Computed values

Q: What does HSE06 give for ordered Sn1.5Ge1.5Cl8 (space group No. 1) (+4.5% strain along the [100] axis, no transverse cell relaxation)?
A: The computed lowest direct band-gap energy E_dir is 2.458 eV and the hole effective mass (harmonic mean over directions) is 1.116 mₑ.

Q: What does HSE12s give for WMoZrO8 (space group No. 8) (under 3 GPa pressure)?
A: The computed lowest direct band-gap energy E_dir is 4.739 eV.

Task: estimate the HSE06 result for ordered Cd0.75Zn0.25S (space group No. 166).
Answer: computed lowest direct band-gap energy E_dir 1.153 eV

Q: What does evGW0@r²SCAN give for Ga2In3N5 (space group C2/m)?
A: The computed lowest direct band-gap energy E_dir is 1.828 eV.

Q: What does revTPSS give for Ac2HfN2Se2 (space group I4/mmm)?
A: The computed lowest direct band-gap energy E_dir is 1.086 eV.

Task: estimate the DSH result for Al2Ga5InAs8 (space group No. 5) (under 4.5 GPa pressure).
Answer: computed lowest direct band-gap energy E_dir 1.969 eV

Q: What does HSE06+D3 give for LaF2I (space group No. 166) ((0001) plane strained biaxially by -3%)?
A: The computed lowest direct band-gap energy E_dir is 4.525 eV.

Q: What does B3PW91 give for ZnAg2SiS4 (space group No. 7) (+1% strain applied along the [001] axis)?
A: The computed lowest direct band-gap energy E_dir is 3.361 eV.
Experiment gives unstrained ZnAg2SiS4 (monoclinic, Pc) a band gap of 3.28 eV (direct).

Task: estimate the TASK result for Cd4ZnS4Te (space group Imm2).
Answer: computed lowest direct band-gap energy E_dir 1.974 eV

Task: estimate the GFN1-xTB (tight binding) result for AlB4N3P2 (space group Fmm2).
Answer: computed lowest direct band-gap energy E_dir 0.494 eV

Q: What does sX-LDA give for HfMo2S8 (space group P-3m1)?
A: The computed lowest direct band-gap energy E_dir is 0.939 eV and the hole effective mass (harmonic mean over directions) is 0.779 mₑ.

Q: What does rVV10 give for C6H6O7 (space group No. 19) (under 0.5 GPa pressure)?
A: The computed lowest direct band-gap energy E_dir is 4.300 eV.

Q: What does LDA give for B8 MgTe?
A: The computed lowest direct band-gap energy E_dir is 1.722 eV.
Experiment gives MgTe (F-43m) a band gap of 3.5 eV (quoted in the Experimental column of Table 1).

Task: estimate the r²SCAN+rVV10 result for ordered Sn0.5Ge0.5Se (space group No. 6).
Answer: computed lowest direct band-gap energy E_dir 1.038 eV

Task: estimate the evGW@r²SCAN result for La2SSe2 (space group No. 12).
Answer: computed lowest direct band-gap energy E_dir 3.600 eV

Task: estimate the AM05 result for W2AlInO8 (space group No. 164).
Answer: computed lowest direct band-gap energy E_dir 4.011 eV